Simulation summary

cubic Ni4CuSe8 (F-43m) | DFT-r2SCAN | volume: 19.1 Å³/atom
triclinic NbV3O10 (P1) | DFT-r2SCAN | volume: 12.6 Å³/atom
VIr2Al8 (Immm) | r2SCAN+SOC | volume: 14.9 Å³/atom
trigonal InGaAlAs3 (P3m1) | PET-MAD-S 1.6 (machine-learned potential) | volume: 24.7 Å³/atom
cubic LiCu2Si (Fm-3m) | MACE-MPA-0 (machine-learned potential) | volume: 11.9 Å³/atom; vs experiment: volume 12.04 Å³/atom (diffraction)
orthorhombic ordered Ta0.5Nb1.5Ru (Amm2) | DFT (LDA) | volume: 15.9 Å³/atom
monoclinic InAlBAs3 (Pm) | DFT-PBEsol | volume: 21.1 Å³/atom
tetragonal SrNiSi3 (I4mm) | DFT-PBEsol | volume: 16.7 Å³/atom
VB3 (C2/m) | DFT-PBEsol | volume: 7.6 Å³/atom
monoclinic La2FeRhGe4 (Pm) | PET-OMat-S (machine-learned potential) | volume: 20.2 Å³/atom
hexagonal BaHfAu2Ga2 (P-6m2) | DFT-PBEsol | volume: 22.2 Å³/atom
tetragonal Sr2MgAg (P4/mmm) | DFT-PBEsol | volume: 31.6 Å³/atom
scheelite-type calcium molybdenum oxide | PET-OMat-S (machine-learned potential) | volume: 13.4 Å³/atom; vs experiment: volume 12.99 Å³/atom (298 K, diffraction)
monoclinic Fe3Co8Ni2 (C2/m) | DFT-PBEsol | volume: 10.6 Å³/atom
Cs3Rb2CuBiSb (R3m) | DFT-HSE06 | volume: 43.8 Å³/atom
PdZn5 (Amm2) | DFT-PBEsol | volume: 13.7 Å³/atom
monoclinic ordered In0.5Al0.25Ga0.25S0.25Se0.75 (Pm) | PET-MAD-S 1.6+D3(BJ) (machine-learned potential) | volume: 26.0 Å³/atom
tetragonal EuNiGe3 (I4mm) | DFT-r2SCAN | volume: 18.4 Å³/atom
orthorhombic ordered La2AsTe0.5S0.5 (Imma) | DFT-PBEsol | volume: 28.6 Å³/atom
tetragonal ordered SrCuSb0.25As0.75 (I4mm) | DFT-PBEsol | volume: 22.2 Å³/atom
W2Te3Se3 (P-1) | rVV10 | volume: 24.6 Å³/atom
tetragonal LuCrO4 (I4_1/amd) | DFT-r2SCAN | volume: 12.6 Å³/atom; vs experiment: volume 12.76 Å³/atom (diffraction)
orthorhombic ordered ZrNBr0.25Cl0.25I0.5 (Fmm2) | r2SCAN+D3(BJ) | volume: 22.5 Å³/atom
tetragonal Zr4WGe3 (I4/mcm) | r2SCAN+rVV10 | volume: 18.3 Å³/atom